Q: What does DFT-r2SCAN give for monoclinic Mg3PI3 (space group #6)?
A: The density is 3.315 g/cm³, the mean distance to the nearest neighbour is 2.609 Å, the lattice constant a is 7.205 Å, the lattice constant b is 4.384 Å, the lattice constant c is 7.685 Å and the β of the conventional cell is 90.09 °.

Q: What does HISS give for tetragonal Fe4Ir (space group #87) (under uniaxial strain of +3% in the [110] direction)?
A: The volume is 13.1 Å³ per atom.

Q: What does PET-OMat-S+D3(BJ) (machine-learned potential) give for In5AlAs3Bi3 (space group P3m1) (-3% uniaxial strain along [11-20], other dimensions held)?
A: The energy relative to the unstrained cell is 6.375 meV/atom and the uniaxial stress, positive in tension is -2.140 GPa.

Task: estimate the DFT-r2SCAN result for C5Ge3Si2 (space group R3m).
Answer: density of states within about 0.2 eV of the Fermi level 0.157 states/eV per atom

Task: estimate the DFT-PBEsol result for rhombohedral SrLaPSe (space group #160) (remark: doubtful).
Answer: static dielectric constant 20.2

Q: What does DFT-HSE06 give for orthorhombic SiTe (space group #36)?
A: The theoretical band gap is 1.01 eV.
When SiTe (amorphous) is measured, the optical gap is 1.24 eV (mobility edge to mobility edge transition, pump-probe reflectivity).

Task: estimate the PET-OMAD-S (machine-learned potential) result for Ca2SeTe (space group P4/mmm).
Answer: energy relative to the R-3m structure 26.42 meV/atom

Q: What does DFT-r2SCAN give for monoclinic Rb2Li2SiO4 (space group #12)?
A: The volume is 11.7 Å³ per atom.

Q: What does DFT-PBEsol give for tetragonal YTiSe (space group #129)?
A: The magnetic moment is 0.18 μB per atom.

Q: What does WC give for tetragonal ScAl2N3 (space group #119) (remark: doubtful)?
A: The hole mass (harmonic mean over directions) is 1.767 m_e.

Task: estimate the PET-OMat-S+D3(BJ) (machine-learned potential) result for zincblende BeS (space group #216).
Answer: mean lattice thermal conductivity at 300 K 218.3 W/(m K) and mean lattice thermal conductivity at 300 K with a single isotope of each element 242.6 W/(m K)

Q: What does DFT-r2SCAN give for tetragonal zircon BiVO4 ((001)-plane biaxial strain: +2.25%) (remark: without LO-TO splitting)?
A: The highest zone-center phonon is 859 cm⁻¹.
In the lab, unstrained BiVO4 (I41/amd) shows a highest zone-centre phonon of 858 cm⁻¹ (Raman).